First-principles data

| Crystal | Symmetry | Case | Functional | Energy of formation [eV/atom] | experimental value |
|---|---|---|---|---|---|
| Pd<sub>3</sub>Te<sub>2</sub> | Cmcm, no. 63 | - | r²SCAN | -0.34 | - |
| AgI<sub>2</sub>O<sub>6</sub> | P2<sub>1</sub>, no. 4 | - | r2SCAN+rVV10 | -0.30 | - |
| BeLiNaO<sub>2</sub> | Pbcm, no. 57 | - | r2SCAN+rVV10 | -2.22 | - |
| MnSb<sub>2</sub>O<sub>6</sub> (manganese(II) antimonate) | P-31m, no. 162 | - | r2SCAN+rVV10 | -1.71 | - |
| B<sub>2</sub>CdO<sub>6</sub>Ti | R-3c, no. 167 | - | r²SCAN | -2.57 | - |
| BeGaReO6 | P21212 | - | r2SCAN+rVV10 | -2.04 | - |
| B<sub>8</sub>Hg<sub>6</sub>O<sub>15</sub> | P2/c, no. 13 | - | r2SCAN+rVV10 | -1.87 | - |
| Mn<sub>2</sub>Ni<sub>3</sub>Pt<sub>3</sub> | R-3m, no. 166 | - | PBE | -0.23 | - |
| Ba<sub>3</sub>Fe<sub>4</sub>O<sub>12</sub>W | P312, no. 149 | - | r2SCAN+U | -2.27 | - |
| F<sub>6</sub>Li<sub>6</sub>Ni<sub>5</sub>O<sub>5</sub> | I4/mmm, no. 139 | - | r2SCAN+U | -2.27 | - |
| LaMnSb2 | P4/nmm | - | r2SCAN+rVV10 | -0.86 | - |
| CuO<sub>2</sub>Rb | Pmmm, no. 47 | - | r2SCAN+rVV10 | -1.09 | - |
| Ba<sub>4</sub>F<sub>8</sub>H<sub>2</sub>Se<sub>2</sub> | P-1, no. 2 | - | r2SCAN+rVV10 | -3.12 | - |
| CrCuF<sub>5</sub> | C2/c, no. 15 | - | r2SCAN+U | -2.51 | - |
| ThNBr | P4/nmm | - | r2SCAN+D4 | -2.27 | - |
| Ca2Ag3Pb | P6/mmm | - | r²SCAN | -0.32 | - |
| Fe<sub>6</sub>Sn<sub>6</sub>Zr | P6/mmm, no. 191 | - | r²SCAN | -0.04 | - |
| K<sub>2</sub>Se<sub>4</sub>TlV | I-42m, no. 121 | - | r2SCAN+rVV10 | -1.03 | - |
| PbCl2-type barium chlorobromide | Pnma, no. 62 | - | r2SCAN0 | -2.88 | - |
| SiP<sub>2</sub> (silicon diphosphide) | P-42m, no. 111 | - | r2SCAN+rVV10 | -0.04 | - |
| LiMnO<sub>2</sub> (lithium manganese dioxide) | P-42<sub>1</sub>m, no. 113 | - | r2SCAN+U | -2.12 | LiMnO2 (Pmmn): formation enthalpy -839.4 kJ/mol (powder, 300 K) |
| cubic perovskite barium zirconium oxide | - | - | HSE06 | -3.42 | formation enthalpy -1779.4 kJ/mol, or -3.6884 eV/atom |
| Ni<sub>2</sub>P<sub>2</sub>Rb | C2/m, no. 12 | - | r2SCAN+rVV10 | -0.59 | - |
| alpha-Bi<sub>2</sub>Pd | C2/m, no. 12 | - | r2SCAN+rVV10 | -0.21 | - |
| Br<sub>6</sub>HfRb<sub>2</sub> | P6<sub>3</sub>mc, no. 186 | - | r2SCAN+rVV10 | -1.85 | - |
| CrF<sub>6</sub>LiMn | P312, no. 149 | - | r²SCAN | -3.08 | - |
| CsF<sub>7</sub>Ti<sub>2</sub> | P4/mmm, no. 123 | - | r²SCAN | -3.51 | - |
| Mn<sub>2</sub>NaO<sub>8</sub>Tl | I-4, no. 82 | - | r²SCAN | -1.33 | - |
| Cl<sub>3</sub>CsYb | Pm-3m, no. 221 | - | PBE | -2.23 | - |
| Cd<sub>2</sub>IrK<sub>3</sub>O<sub>6</sub> | C2/m, no. 12 | - | r²SCAN | -1.33 | - |
| BCoTa | P-62m, no. 189 | spin polarization neglected | PBE | -0.60 | - |
| NaUO$_3$Br | Cmcm | no spin | r²SCAN | -2.74 | - |